Simulation summary

Crystal  Space group  Case  Functional  Calculated bandgap energy [eV]  measured
ordered Cd0.2Hg0.8Se0.6Te0.4  Imm2  -  DFT-LDA  0.00  -
Rb4PtAs2  R-3m  -  AM05  0.00  -
InAlNSb  P3m1  (11-20) surface, slab thickness = 3.9 Å  HSE  2.35  -
Li2BeSn  F-43m  -  HSE  0.31  -
CuAuInAlTe4  C2  -  LC-ωPBE  5.41  -
Cd2ZnSe3  Imm2  (010) surface, 18.9 Å film  GGA-PBEsol  1.03  bulk Cd2ZnSe3 (alloy, P63mc): band gap 1.99 eV (295 K, photoluminescence)
VH4O2I2  C2/m  -  r²SCAN  1.80  -
SiSe  Cmc21  -  HSE  1.05  -